LiCu<sub>3</sub> in Pm-3m, cubic (shear strain of +2.4% between the [110] and [001] directions) was studied in DFT (PBEsol) (remark: doubtful), where its Fermi velocity averaged over the Fermi surface equals 7.402 10⁵ m/s.
Within r2SCAN meta-GGA, ZrS in P4/nmm, tetragonal (remark: doubtful) is found to have a Fermi velocity averaged over the Fermi surface of 4.759 10⁵ m/s.
Sc2TeS in R3m (-1% biaxial strain in the (11-20) plane) was studied in BEEF-vdW, where its Fermi velocity averaged over the Fermi surface equals 2.618 10⁵ m/s, its ΔE vs. the undeformed cell equals 2.277 meV atom⁻¹ and its half-trace of the in-plane stress tensor (compression negative) equals -1.643 GPa.
Within r2SCAN meta-GGA, Ca3Al in Pm-3m is found to have a Fermi velocity averaged over the Fermi surface of 2.460 10⁵ m/s, a shear modulus (VRH average) of 12.73 GPa, a VRH Young's modulus of 32.80 GPa and a Poisson's ratio from the Hill-averaged bulk and shear moduli of 0.288.
Within r2SCAN meta-GGA, AgAuIn2 in Amm2 (remark: doubtful) is found to have a Fermi velocity averaged over the Fermi surface of 11.71 10⁵ m/s.
AuB in P4/nmm (on the lattice of IrB) was studied in AM05 (remark: doubtful), where its Fermi velocity averaged over the Fermi surface equals 6.134 10⁵ m/s.
Within DFT (PBEsol), ZrZnAl<sub>2</sub> in P4/mmm, tetragonal (remark: doubtful) is found to have a Fermi velocity averaged over the Fermi surface of 8.027 10⁵ m/s.
Within r2SCAN meta-GGA, FeSi in Pm-3m, cubic is found to have a Fermi velocity averaged over the Fermi surface of 1.376 10⁵ m/s, a shear modulus (VRH average) of 130.3 GPa, a VRH Young's modulus of 336.5 GPa, a C11 of 492.3 GPa, a C12 of 157.4 GPa and a C44 of 110.0 GPa. As measured, FeSi (P213) has a shear modulus of 116.5 GPa (ultrasonic interferometry with synchrotron X-rays) and a Young's modulus of 312 GPa (polycrystal, 273 K, flexural resonance).
Within DFT-LDA, Y<sub>2</sub>SeS in R3m, rhombohedral (remark: doubtful) is found to have a Fermi velocity averaged over the Fermi surface of 3.510 10⁵ m/s.
PtZn2 in P-3m1 was studied in DFT (PBEsol) (remark: doubtful), where its Fermi velocity averaged over the Fermi surface equals 7.744 10⁵ m/s.
TiIrCoAl in F-43m was studied in WC, where its Fermi velocity averaged over the Fermi surface equals 3.397 10⁵ m/s and its maximum local spin moment equals 0.915 Bohr magnetons.
W<sub>2</sub>CrFe in Fm-3m, cubic (at the lattice parameters of Ta<sub>2</sub>CrFe) was studied in r2SCAN meta-GGA (remark: doubtful), where its Fermi velocity averaged over the Fermi surface equals 2.961 10⁵ m/s.
InGe in Fd-3m, cubic was studied in r2SCAN meta-GGA (remark: doubtful), where its Fermi velocity averaged over the Fermi surface equals 10.78 10⁵ m/s.
Within r2SCAN+D3(BJ)-ATM, MgTiPt<sub>2</sub> in P4/mmm, tetragonal (remark: doubtful) is found to have a Fermi velocity averaged over the Fermi surface of 5.609 10⁵ m/s.
AuCuAg in P3m1, trigonal was studied in DFT (PBEsol) (remark: doubtful), where its Fermi velocity averaged over the Fermi surface equals 10.82 10⁵ m/s.
Mg<sub>2</sub>PdNi in P4/mmm, tetragonal was studied in DFT (PBEsol) (remark: doubtful), where its Fermi velocity averaged over the Fermi surface equals 5.824 10⁵ m/s.
La<sub>2</sub>InSi in P4/mmm, tetragonal (at the lattice parameters of La<sub>2</sub>InGa) was studied in HSE06 hybrid DFT (remark: doubtful), where its Fermi velocity averaged over the Fermi surface equals 4.224 10⁵ m/s.
Within DFT-LDA, BaIrTe in P-6m2, hexagonal (remark: doubtful) is found to have a Fermi velocity averaged over the Fermi surface of 3.505 10⁵ m/s.
Ca2PtIn in P4/mmm was studied in rev-vdW-DF2 (remark: doubtful), where its Fermi velocity averaged over the Fermi surface equals 6.342 10⁵ m/s.
Within DFT (PBEsol), Sn2AsS in R-3m (remark: doubtful) is found to have a Fermi velocity averaged over the Fermi surface of 6.749 10⁵ m/s.
NiAs-type ScTe in P6<sub>3</sub>/mmc, hexagonal (+3% strain along the [11-20] axis, no transverse cell relaxation) was studied in optB86b-vdW (remark: doubtful), where its Fermi velocity averaged over the Fermi surface equals 2.633 10⁵ m/s.
TaZn3 in P4/mmm was studied in HSE06 hybrid DFT (remark: doubtful), where its Fermi velocity averaged over the Fermi surface equals 7.602 10⁵ m/s.
Within DFT (PBEsol), La<sub>2</sub>Ag in I4/mmm, tetragonal is found to have a Fermi velocity averaged over the Fermi surface of 3.039 10⁵ m/s, a direction-averaged ω<sub>p</sub> of 4.259 eV, an ω<sub>p</sub> (basal plane) of 4.289 eV, an ω<sub>p</sub> ∥ c of 4.199 eV, a ⟨ρλ⟩ (orientational average) of 11.90 10⁻¹⁶ Ω m² and a (ρλ)_ab of 12.28 10⁻¹⁶ Ω m².
NiPt<sub>3</sub> in Pmmm, orthorhombic (at the lattice parameters of NiCu<sub>3</sub>) was studied in r2SCAN meta-GGA (remark: doubtful), where its Fermi velocity averaged over the Fermi surface equals 3.742 10⁵ m/s.
BiSbAs2 in R3m (+1% uniaxial strain along [1-100], other dimensions held) was studied in rVV10 (remark: doubtful), where its Fermi velocity averaged over the Fermi surface equals 4.759 10⁵ m/s.
Within HSE06 hybrid DFT, Ga<sub>2</sub>SbSe in P4/mmm, tetragonal (remark: doubtful) is found to have a Fermi velocity averaged over the Fermi surface of 10.70 10⁵ m/s.
MgNiPtZn in F-43m, cubic (at the lattice parameters of MgIrPtZn) was studied in DFT (PBEsol) (remark: doubtful), where its Fermi velocity averaged over the Fermi surface equals 5.321 10⁵ m/s.
Within r2SCAN meta-GGA, IrRh in Pmmn, orthorhombic (remark: doubtful) is found to have a Fermi velocity averaged over the Fermi surface of 4.885 10⁵ m/s.
TiPtNiZn in I-4m2 (-1.5% uniaxial strain along [100]) was studied in LAK, where its Fermi velocity averaged over the Fermi surface equals 2.007 10⁵ m/s.
Within MS2, AuIn in I4<sub>1</sub>/amd, tetragonal (remark: doubtful) is found to have a Fermi velocity averaged over the Fermi surface of 10.13 10⁵ m/s.
Within HSE06 hybrid DFT, LuIn<sub>2</sub>Al in P4/mmm, tetragonal (remark: doubtful) is found to have a Fermi velocity averaged over the Fermi surface of 5.317 10⁵ m/s.
NaLaYAg in P4mm, tetragonal was studied in DFT-LDA (remark: doubtful), where its Fermi velocity averaged over the Fermi surface equals 2.716 10⁵ m/s.